Computed values

When a disordered solid solution of LuNb0.25Ta0.75O4 (C2/c) is calculated with r²SCAN, the ΔEf is -3.50 eV per atom.
We ran r²SCAN+rVV10 on a disordered solid solution of In0.5Ca0.5Te (Fm-3m) and found that its ΔEf is -1.09 eV per atom.
When a disordered solid solution of Pb0.633Rh0.367Se (Fm-3m) is calculated with r²SCAN+rVV10 (remark: The cell didn't keep the structure that is given, since its atoms moved up to 1.2 Å from their sites and it was strained by 4%, so its values are those of a distorted form), the ΔEf is -0.41 eV per atom.
When hexagonal Pt2SbTe2 (P6_3/mmc) is calculated with r²SCAN+rVV10, the ΔEf is -0.41 eV per atom.
When tetragonal palladium gold silicide Pd5AuSi (P4/mmm) is calculated with r²SCAN, the ΔEf is -0.38 eV per atom.
When tetragonal BaCa3Pt intermetallic (I4mm) is calculated with r²SCAN+rVV10, the ΔEf is -0.45 eV per atom.
We ran r²SCAN on a disordered solid solution of Ru0.75Ti0.25 (P6_3/mmc) and found that its ΔEf is -0.19 eV per atom.
When a disordered solid solution of CuGaTeS (I-42d) is calculated with r²SCAN+rVV10, the ΔEf is -0.46 eV per atom.
When tetragonal lutetium bismuth oxide Lu2BiO2 (I4/mmm) is calculated with r²SCAN, the ΔEf is -2.87 eV per atom.
In the lab, AgGaTe2 (I-42d) shows a formation enthalpy of -119.6 kJ/mol (298 K, EMF). When tetragonal silver gallium telluride AgGaTe2 (P-4m2) is calculated with r²SCAN+rVV10, the ΔEf is -0.27 eV per atom.
When Pu4Fe3Al16 (P4/mmm) is calculated with r²SCAN, the ΔEf is -0.35 eV per atom.
We ran r²SCAN on Ba2ZnGe2O7 (P-421m) and found that its ΔEf is -2.38 eV per atom.
When a random alloy of V0.25Al0.75B2 (P6/mmm) is calculated with r²SCAN, the ΔEf is -0.21 eV per atom.
When rhombohedral ZrHTeI (R3m) is calculated with r²SCAN+rVV10, the ΔEf is -0.96 eV per atom.
We ran r²SCAN on a disordered solid solution of (Ga0.9375As0.0625)2O3 (C2/m) and found that its ΔEf is -1.99 eV per atom.
When a disordered solid solution of Sc2Te0.75Se2.25 (Fddd) is calculated with r²SCAN+rVV10, the ΔEf is -1.83 eV per atom.
We ran r²SCAN+rVV10 on trigonal Sr2Co3 intermetallic (P-3m1) and found that its ΔEf is 0.11 eV per atom.
When PtSeS (R-3m) is calculated with r²SCAN+rVV10, the ΔEf is -0.42 eV per atom.
When a disordered solid solution of AlGaN (Al fraction 0.367) (P6_3mc) is calculated with r²SCAN, the ΔEf is -1.01 eV per atom.
When monoclinic silver copper tin telluride AgCuSnTe3 (P2_1/m) is calculated with r²SCAN+rVV10, the ΔEf is -0.08 eV per atom.
We ran r²SCAN+rVV10 on a disordered solid solution of Ti(Te0.238Se0.762)2 (P-3m1) and found that its ΔEf is -1.18 eV per atom.
We ran r²SCAN on a disordered solid solution of YDyO3 (Ia-3) and found that its ΔEf is -3.89 eV per atom.
Experiment gives UTeO5 (Pbcm) a formation enthalpy of -1605 kJ/mol, or -2.377 eV/atom (298.15 K, National Bureau of Standards evaluation of thermochemical measurements). When schmitterite (UTeO5) (Pbcm) is calculated with r²SCAN+rVV10, the ΔEf is -2.38 eV per atom.
When orthorhombic AgHI2 (Pccm) is calculated with r²SCAN+rVV10, the ΔEf is -0.09 eV per atom.
We ran r²SCAN on a disordered solid solution of (Co0.75Fe0.25)2B (I4/mcm) and found that its ΔEf is -0.20 eV per atom.
We ran r²SCAN+rVV10 on a disordered solid solution of ZrTe1.5S1.5 (P2_1/m) and found that its ΔEf is -1.07 eV per atom.
Measurements on PbO (phase not stated) find a formation enthalpy of -50.3 kcal/mol (298 K). When hexagonal lead oxide PbO (P6_3mc) is calculated with r²SCAN+rVV10, the ΔEf is -1.19 eV per atom.
When a disordered solid solution of Pb0.486Ba0.514Se (Fm-3m) is calculated with r²SCAN+rVV10, the ΔEf is -1.54 eV per atom.
We ran r²SCAN on orthorhombic strontium magnesium oxide SrMgO2 (Pnma) and found that its ΔEf is -2.87 eV per atom.
When PaS2I (Pmmn) is calculated with r²SCAN+rVV10, the ΔEf is -1.57 eV per atom.
We ran r²SCAN on a disordered solid solution of GdGa0.75Sc0.25O3 (Pnma) and found that its ΔEf is -3.15 eV per atom.
When rhombohedral barium copper silicide Ba2Cu2Si (R-3m) is calculated with r²SCAN+rVV10, the ΔEf is -0.21 eV per atom.